First-principles data

- Pb₄SnSe₅ in R-3m, rhombohedral: GGA-PBEsol V/N 28.0 Å^3/atom
- Ba2ZrGeO6 in P4/mmm, P4/mmm order with 67% unlike pairs: r²SCAN V/N 13.4 Å^3/atom
- CaCuO₂ in Cmmm, orthorhombic, -1.5% biaxial strain parallel to (010): r2SCAN+D3(BJ) V/N 11.2 Å^3/atom
- Li₂PbF₆ in P321, trigonal: GGA-PBEsol V/N 12.1 Å^3/atom
- RbCeS₂ in R-3m, rhombohedral: GGA-PBEsol V/N 28.4 Å^3/atom [measured: volume 29.77 Å³/atom (293 K, diffraction)]
- MgZrCoIn in P4/nmm, tetragonal: GGA-PBEsol V/N 17.9 Å^3/atom
- SiCl₄ in I-43m, cubic, pressure: 1.5 GPa: MACE-MPA-0+D3(BJ) (machine-learned potential) V/N 29.7 Å^3/atom
- Tl₆OSe₂ in P-3m1, trigonal: MACE-MPA-0 (machine-learned potential) V/N 32.2 Å^3/atom
- Pt₅Ni₂Si₂Ge₂ in P3m1, trigonal: r²SCAN V/N 15.3 Å^3/atom
- CH3Cl in Cmc21, at 3 GPa: PET-OMAD-S+D3(BJ) (machine-learned potential) V/N 9.0 Å^3/atom
- Pb2CdO2I2 in C2/m: vdW-DF3-opt2 V/N 25.4 Å^3/atom
- Ir2InB in Cmcm, -1% uniaxial strain along [010]: GGA-PBEsol V/N 13.6 Å^3/atom
- PbSnTe₂ in P-1, triclinic, ordered P-1 structure: r²SCAN V/N 33.6 Å^3/atom
- Co₂Ag₃Cu₃ in Amm2, orthorhombic: MACE-MPA-0 (machine-learned potential) V/N 14.1 Å^3/atom
- MgCd2Hg2Te5 in Imm2: HSE V/N 35.0 Å^3/atom
- In5P2As3 in I-4m2, +1.6% biaxial strain in the (110) plane: r²SCAN V/N 27.8 Å^3/atom
- In₄SeS in Amm2, orthorhombic, +1% biaxial strain parallel to (001): HSE V/N 26.4 Å^3/atom
- LiNbIrTl in F-43m, cubic: PET-OMAD-S (machine-learned potential) V/N 16.0 Å^3/atom
- MgCu₂F₈ in I422, tetragonal: HSE V/N 11.8 Å^3/atom
- V₃Cr₃Sb₂ in R32, rhombohedral, pressure: 20 GPa: r²SCAN V/N 12.9 Å^3/atom
- La₂W₂C₃ in C2/m, monoclinic: optPBE-vdW V/N 16.7 Å^3/atom
- Ta₃Rh in Cmcm, orthorhombic: GGA-PBEsol V/N 16.5 Å^3/atom
- orthorhombic tridymite (SiO₂) in C222₁, orthorhombic, uniaxial [100] strain of +1%: Tersoff (force field) V/N 15.8 Å^3/atom [measured: unstrained SiO2 (C2221): volume 15.08 Å³/atom (diffraction)]
- Sc2YSe in R3m: PET-MAD-S 1.6 (machine-learned potential) V/N 25.4 Å^3/atom
- MgZnGeSiAs4 in I-4, +2.4% uniaxial strain along [110]: HSE V/N 23.3 Å^3/atom
- MnFe₄Al₃ in P4/mmm, tetragonal, uniaxial [001] strain of -2%: PET-OMat-S (machine-learned potential) V/N 11.5 Å^3/atom
- KHSe in P21/m: PBE0 (remark: doubtful: it relaxed to a cell whose proportions differ from the given one's by over 8%) V/N 26.4 Å^3/atom
- SnTeSe in Pmn2₁, orthorhombic: r²SCAN V/N 31.9 Å^3/atom
- HfNbF₆ in Fm-3m, cubic, -0.5% biaxial strain parallel to (111): r²SCAN V/N 17.8 Å^3/atom
- Hf₂FeCo₂ in Immm, orthorhombic: GGA-PBEsol V/N 14.5 Å^3/atom
- Ba₃Zn₂Pb₂Si₂ in Cm, monoclinic: HSE V/N 30.6 Å^3/atom
- HgZn₄S₂Te₃ in Cm, monoclinic, -2.25% biaxial strain parallel to (001): r²SCAN V/N 25.3 Å^3/atom